Calculated properties

When hexagonal CsCrF4 (space group No. 189) is calculated with PBE+U, the mean atomic volume is 18 Å3/atom. Experimentally, it has a volume of 17.28 Å³/atom (293 K, diffraction).
We ran PBE+D3(BJ) on gray selenium (Se) (-0.8% equibiaxial strain in (0001)) and found that its cell length a is 4.025 angstrom, its unit-cell edge length c is 5.155 angstrom, its crystal density is 5.439 g/cm3, its avg. NN distance rNN is 2.447 angstrom, its shortest Se nearest-neighbour distance is 2.447 angstrom and its maximum first-shell Se–neighbour separation r_max is 2.447 angstrom. Measurements on unstrained Se (hexagonal chains, P3121) find a density of 4.81 g/cm³ (298 K). Measurements on unstrained Se (hexagonal, P3121) find a = 4.364, c = 4.959 Å (299 K, X-ray diffraction).
We ran GGA-PBE on GeSi3 (space group P-4m2) (-3% biaxial strain in the (100) plane) and found that its unit-cell edge length c is 5.371 angstrom, its crystal density is 3.200 g/cm3, its avg. NN distance rNN is 2.348 angstrom, its shortest Ge nearest-neighbour distance is 2.371 angstrom, its maximum first-shell Ge–neighbour separation r_max is 2.401 angstrom and its εzz (z normal to the (100) plane) is 1.660 %.
When monoclinic InAlS3 (space group No. 12) is calculated with MACE-MPA-0 (machine-learned potential), the bulk modulus B0 is 61 GPa.
When tetragonal CdZn4S5 (space group No. 119) (+2% equibiaxial strain in (110)) is calculated with Stillinger-Weber (force field), the mean atomic volume is 21 Å3/atom.
When GeSb2Se4 (space group I-4m2) (at 4 GPa) is calculated with LDA, the ΔV/V0 is -5.607 %.
We ran EAM (force field) on orthorhombic Ti2TaCo6Al3 (space group No. 25) (+1.5% equibiaxial strain in (001)) and found that its E_strained − E_unstrained is 2.252 meV per atom and its avg. in-plane stress (+ = tension) is 1.669 GPa.
We ran SCAN on rhombohedral Cd5S3Se2 (space group No. 160) (uniaxially strained by -0.75% along [0001]) and found that its calculated band gap is 1.1 eV.
When rhombohedral Ag4AsF (space group No. 166) (external pressure of 10 GPa) is calculated with MACE-MPA-0 (machine-learned potential), the mean atomic volume is 16 Å3/atom.
We ran EAM (force field) on hcp metallic silver (space group No. 194) (biaxially strained by +3% in the (0001) plane, cell otherwise fixed) and found that its softest optical mode frequency at q = 0 (negative if unstable) is 75.26 cm⁻¹.
When Ti2NbN3 (space group P-3m1) (-1.5% biaxial strain in the (0001) plane, other dimensions held) is calculated with GGA-PBE (remark: doubtful), the E_strained − E_unstrained is 10.58 meV per atom.
When rhombohedral carbon (C) (space group No. 166) (R-3m starting geometry (form 1)) is calculated with GFN1-xTB (tight binding), the mean atomic volume is 9 Å3/atom. Measurements on C (Fd-3m) find a volume of 5.67 Å³/atom (diffraction).
When tetragonal Ca2CrO2Cl2 (space group No. 139) is calculated with GGA-PBEsol (remark: not the ground state), the electron band mass is 0.64 m0.
When wurtzite AlP (space group P63mc) is calculated with RPBE, the mean atomic volume is 21 Å3/atom.
When fcc copper (+1% equibiaxial strain in (001)) is calculated with GGA-PBEsol, the mean Fermi speed is 10.84 10⁵ m/s and the E_strained − E_unstrained is 0.307 meV per atom.
When trigonal WMoS2Se2 (space group No. 156) (-1% equibiaxial strain in (0001)) is calculated with HSE06@PBE, the calculated direct band gap is 2.256 eV. Measurements on WMoS2Se2 (alloy, P63/mmc) find an optical gap of 1.74 eV (nanostructure, UV-Vis absorbance).